Simulation summary

At the DFT (r2SCAN) level, Cs3AgH4 in Imm2 shows a lattice constant a of 6.488 Å, a lattice constant b of 9.127 Å, a lattice constant c of 6.869 Å, a density of 4.169 g/cm³ and a mean distance to the nearest neighbour of 2.239 Å.
According to DFT (LDA), V4Cu5O12 in C2/c has a density of states within about 0.4 eV of the Fermi level of 0.542 states/eV per atom, a spin polarisation near the Fermi level of 37.14 % and a largest spin moment on one atom of 0.686 μB.
According to vdW-DF-cx, C18H10Cl2O2S2 in P-1 (at 0.5 GPa) (remark: doubtful) has an electron effective mass of 5.80 electron masses.
At the DFT (LDA) level, BiTaTe4 in C2/m shows a calculated band gap of 0.00 eV.
According to PET-MAD-S 1.6 (machine-learned potential), CaYPd2Sn2 in P-3m1 has a volume of 22.6 Å³ per atom.
According to HSE06+D3(BJ), VSn4Te10 in P-3m1 (-3% uniaxial strain along [11-20], other dimensions held) has a density of states within about 0.4 eV of the Fermi level of 0.369 states/eV per atom, a spin polarisation near the Fermi level of 3.26 %, a largest spin moment on one atom of 2.088 μB, an energy relative to the unstrained cell of 4.420 meV/atom and a uniaxial stress, positive in tension of -2.094 GPa.
At the r2SCAN+D3(BJ) level, C2H10N2O5 in P21212 (remark: without LO-TO splitting) shows a highest zone-center phonon of 3358 cm⁻¹.
According to DFT-PBEsol, PbScAuSe3 in P21/m has a volume of 23.1 Å³ per atom.
According to DFT (r2SCAN), MnZn in P4/mmm has a magnetic moment of 1.85 μB per atom.
According to DFT (LDA), BiO2 in C2/c (+2% biaxial strain in the (001) plane) has an electron effective mass of 0.63 electron masses.
At the DFT-PBEsol level, CdCoF5 in Immm (spins alternating (001) planes) shows a density of states within about 0.4 eV of the Fermi level of 0.546 states/eV per atom, a largest spin moment on one atom of 2.819 μB and an energy relative to the ferromagnetic start of -16.30 meV per Co atom.
According to N12, RuPd4NiSi3 in Amm2 has a volume of 13.4 Å³ per atom.
At the HLE17 level, Mn2SnAl in P4/mmm shows a magnetic moment of 1.62 μB per atom.
In the lab, P (Cmce) shows a volume of 19.03 Å³/atom (293 K, diffraction). According to MACE-MPA-0+D3(BJ) (machine-learned potential), P in Pmna (remark: doubtful: it relaxed to a cell whose proportions differ from the given one's by over 8%) has a volume of 15.0 Å³ per atom.
At the SOGGA level, Cd4Zn2S3Se3 in C2/m shows a calculated band gap of 0.00 eV.
According to hybrid DFT (HSE06), Fe6Al5Ga3 in Pm has a magnetic moment of 0.94 μB per atom.